Simulation summary

formula  space group  case  functional  volume per atom [Å3/atom]  measured
orthorhombic AlIn₅P₃Sb₃  Amm2  +2.4% strain applied along the [010] axis  HSE06  24.3  -
Sb2O3  C2/m  -  rev-vdW-DF2  15.5  Sb2O3 (Fd-3m): volume = 17.10 Å³/atom (diffraction)
orthorhombic C₂N₃Ta₂W₃  Amm2  (010) in-plane biaxial strain of -1.5%  PBEsol  10.2  -
tetragonal AuCuIn₈Ni₂  P422  -  PET-MAD-S 1.6 (machine-learned potential)  19.5  -